Calculated properties

compound & space group & case & functional & remark & result & lab value \\
\hline
Cd3 Se2 Te1 (116) surface & #119 & - & r2SCAN+rVV10 & - & specific surface energy 0.42 J/m^2 & - \\
AgTaO$_{3}$ (silver tantalate) & #148 & (0001) facet, slab: large & the study of adsorption in HSE06+D4 (starting from r2SCAN's structures) & - & ΔE$_{ads}$(CO) at the HSE06-D4 level -0.69 eV & - \\
Hf3TeSe & P4/mmm & - & r2SCAN+rVV10 & - & G 48 GPa; Young's modulus (Y) 114 GPa & - \\
Ca7 O32 Ra1 W8 & #81 & - & r2SCANh & - & total magnetic moment per atom 0.00 μ_B/atom & - \\
Cs1 Hf5 S12 Sc17 Se24 & #10 & - & r2SCAN+rVV10 & - & total magnetic moment per atom 0.00 μ_B/atom & - \\
Hf1 O4 Rb2 Sr1 & #13 & - & r2SCAN+rVV10 & - & volume 16.9 Å^3/atom & - \\
Ca2 S4 Sn1 (201) surface & #65 & - & r2SCAN+rVV10 & - & E$_{vac}$ − E$_{VBM}$ 5.55 eV & - \\
Pd1 Te3 & #186 & - & r2SCAN+rVV10 & - & volume 27.0 Å^3/atom & - \\
AlB2-type ThNi$_{2}$ & - & - & r2SCAN & - & density of states at the Fermi level 1.079 per eV per atom & - \\
O10 P2 Zn5 & #122 & - & r2SCAN+rVV10 & - & total magnetic moment per atom 0.00 μ_B/atom & - \\
Al1 Mo2 Nb2 & #166 & - & r2SCAN & - & volume 16.6 Å^3/atom & - \\
Mg1 S3 Zn2 & #36 & neutral vacancy on the magnesium sublattice, Mg-rich & r2SCAN & - & formation energy E$_{f}$ 6.16 eV & - \\
Mg6 Mo1 O32 Te3 Zn14 & #5 & - & HSE06 & - & calculated band gap in the presence of spin-orbit coupling 3.30 eV; mass density 5.47 g/cm³; energy relative to competing phases 36 meV per atom & - \\
Br2 C1 Y2 & #164 & - & r2SCAN+D4 & - & incompressibility 36 GPa & - \\
Hf2V2Si3 & P21/c & (11-1) surface & r2SCAN & - & specific surface energy 2.37 J/m^2 & - \\
KBa4Sr3Bi3Te3 & R3 & (3-2-12) surface & r2SCAN+rVV10 & - & specific surface energy 0.59 J/m^2 & - \\
Mg7Be16N15 & P-31m & - & r2SCAN & - & incompressibility 190 GPa & - \\
SnGe4 & I41/a & - & r2SCAN+rVV10 & - & volume 24.8 Å^3/atom & - \\
GaAlAs2 & Pna21 & carriers: holes & HSE06 with spin-orbit coupling where it matters, at 300 K & - & HSE06 hole DOS mass 0.44 m₀ & - \\
La2Pd3Hg5 & Ibam & (110) surface & r2SCAN & - & specific surface energy 0.70 J/m^2 & - \\
ZnGeN$_{2}$ (zinc germanium dinitride) & #29 & - & r2SCAN & - & G 104 GPa; Young's modulus (Y) 262 GPa & - \\
Cs2 F5 Gd1 H1 Na1 (0001) surface & #156 & - & r2SCAN & may be polar & specific surface energy 0.62 J/m^2 & - \\
B2 Ca1 Ru2 (111) surface & #70 & slab: large & RPBE & - & RPBE-calculated hydrogen adsorption energy ΔE_H* -0.73 eV; RPBE-calculated nitrogen adsorption energy ΔE_N* -0.64 eV; DFT-RPBE ΔΔE_ads(H − N) -0.09 eV & - \\
MoTe$_{2}$ (molybdenum(IV) telluride) & #194 & - & HSE06+D3 & - & calculated min. direct gap 1.64 eV; calculated band gap in the presence of spin-orbit coupling 1.08 eV; mass density 8.25 g/cm³; energy relative to competing phases 29 meV per atom & smallest direct gap = 1.06 eV (spectroscopic ellipsometry), band gap = 1.0 eV (2H), density = 7.7 g/cm³ (hexagonal, 298 K) \\